Q: What does SCAN give for PtCuAl2 (P3m1, trigonal)?
A: The calculated band gap is 0.00 eV.

Q: What does rev-vdW-DF2 give for δ-tungsten mononitride (P-6m2, hexagonal)?
A: The volume is 10.2 Å³/atom.
In the lab, WN (P-6m2) shows a volume of 10.23 Å³/atom (diffraction).

Q: What does AM05 give for Hg2Mn2N (Cmmm) (on the lattice of Mg2Mn2N)?
A: The density of states within about 0.4 eV of the Fermi level is 0.725 states/eV per atom and the largest spin moment on one atom is 3.778 μB.

Task: estimate the DFT-r2SCAN result for rock-salt LiCl (Fm-3m) (-1% uniaxial strain along [111]).
Answer: energy relative to the unstrained cell 0.607 meV/atom and uniaxial stress, positive in tension -0.651 GPa

Task: estimate the DFT-r2SCAN result for SrAgMnAs2 (I-4m2).
Answer: calculated band gap 0.00 eV

Q: What does rVV10 give for Rb2CaH4 (I4/mmm)?
A: The hole mass (harmonic mean over directions) is 1.412 m_e.

Task: estimate the DFT-PBEsol result for AgBSn (P6_3/mmc, hexagonal).
Answer: formation energy 0.78 eV/atom

Task: estimate the DFT-r2SCAN result for a 2D sheet of ZrSnS2Se2 (biaxially strained in plane by -0.5%).
Answer: calculated band gap 0.32 eV